{"compound": "cubic boron nitride", "system": "+2.4% [110] uniaxial strain", "method": "TPSS", "atomic volume [A^3/atom]": 6.1, "expt.": "unstrained BN (F-43m): volume 5.91 Å³/atom (diffraction)"}
{"compound": "tetragonal In1 Sb1 Zn1", "space_group": "P4/nmm", "method": "DFT (r2SCAN)", "ρλ along the c-axis [10⁻¹⁶ Ω m²]": 31.33}